We ran rSCAN on tetragonal AlB4N5 (I-4, no. 82) (at 8 GPa) and found that its calculated minimum direct band gap is 5.294 eV.
When InAl7As5P3 (R3m) is calculated with PBE0+SOC, the calculated minimum direct band gap is 2.603 eV.
When monoclinic Ca5SrO6 (C2/m, no. 12) is calculated with QSGW, the calculated minimum direct band gap is 7.589 eV.
We ran DFT-PBEsol on ilmenite-type magnesium metagermanate (-1% uniaxial strain along [0001]) and found that its calculated minimum direct band gap is 4.033 eV. When unstrained MgGeO3 (Pbca) is measured, the optical gap is 5.68 eV (polycrystal, 295 K, diffuse reflectance).
We ran hybrid DFT (HSE06) on trigonal BiSrKI6 (P312, no. 149) and found that its calculated minimum direct band gap is 3.738 eV.
When MgZnSe2 (P-4m2) is calculated with SOGGA, the calculated minimum direct band gap is 1.762 eV.
We ran DD-r2SCANH on rhombohedral RhRbSe2 (R-3m, no. 166) (on the lattice of CsRhSe2) and found that its calculated minimum direct band gap is 1.715 eV.
We ran AK13 on monoclinic Al3P2Sb (Cm, no. 8) (on the lattice of Ga3P2Sb) and found that its calculated minimum direct band gap is 1.853 eV.
When zinc-blende BeSe (F-43m) (at 10 GPa) is calculated with DSH, the calculated minimum direct band gap is 6.586 eV. As measured, BeSe (zincblende, F-43m) at ambient pressure has a smallest direct gap of 5.5 eV (direct gap at zone centre).
When monoclinic HgCd3STe3 (Pm, no. 6) (at 1.5 GPa) is calculated with hybrid DFT (HSE06), the calculated minimum direct band gap is 0.977 eV.
We ran DFT-PBEsol on hexagonal lanthanum aluminum oxide (P63/mmc, no. 194) and found that its calculated minimum direct band gap is 3.369 eV. In the lab, LaAlO3 (R-3c) shows a band gap of 5.6 eV (single crystal, optical measurement).
We ran DD-RSH-CAM on tetragonal Al2TeSe4 (I4/m, no. 87) (-2% uniaxial strain along [110]) and found that its calculated minimum direct band gap is 2.735 eV.